- hcp Ir (space group P63/mmc), +2% biaxial strain in the (0001) plane: MEAM (force field) volume 15 Å³/atom; vs experiment: unstrained Ir (Fm-3m): volume 14.15 Å³/atom (diffraction)
- InGaAl2O6 (space group R3): MACE-MPA-0 (machine-learned potential) volume 10 Å³/atom
- ScGaN₂ (space group #8), biaxial ε∥ = -0.75%, (001) plane: PET-OMat-S (machine-learned potential) volume 13 Å³/atom
- Sc₂CaZrO₆ (space group #146): DFT (PBE) volume 13 Å³/atom
- cubic strontium hafnate, pressure: 3 GPa: rSCAN volume 14 Å³/atom
- LaAl₂Zn₂ (space group #164): DFT (PBE) volume 23 Å³/atom; vs experiment: LaAl2Zn2 (I4/mmm): volume 20.29 Å³/atom (diffraction)
- Pt₆Au₅Zn (space group #187), biaxial ε∥ = -1.6%, (101̄0) plane: DFT (PBEsol) volume 15 Å³/atom
- SiO2 (space group Pna21), +3% uniaxial strain along [001]: Tersoff (force field) volume 16 Å³/atom; vs experiment: unstrained SiO2 (P3221): volume 12.57 Å³/atom (diffraction)
- Ca₂MgPbGe₂ (space group #115), biaxial ε∥ = +2.4%, (110) plane: MACE-MPA-0 (machine-learned potential) volume 29 Å³/atom
- Mg₃O₂Se (space group #164): WC volume 13 Å³/atom
- MnFePt₂ (space group #123): DFT (PBEsol) (remark: not the ground state) volume 14 Å³/atom
- MgF2 (space group Pa-3): SevenNet-0 (machine-learned potential) volume 10 Å³/atom; vs experiment: MgF2 (P42/mnm): volume 10.88 Å³/atom (diffraction)
- Ge3Si7 (space group R3m): DFT (PBEsol) volume 21 Å³/atom
- hafnium germanate (space group #119): CHGNet 0.3.0 (machine-learned potential) volume 13 Å³/atom; vs experiment: HfGeO4 (I41/a): volume 10.34 Å³/atom (diffraction)
- ZnSiN2 (space group P3m1), +0.75% biaxial strain in the (0001) plane: DFT (PBEsol) volume 11 Å³/atom
- Ga2Al3BN6 (space group P3m1): DFT (LDA) volume 10 Å³/atom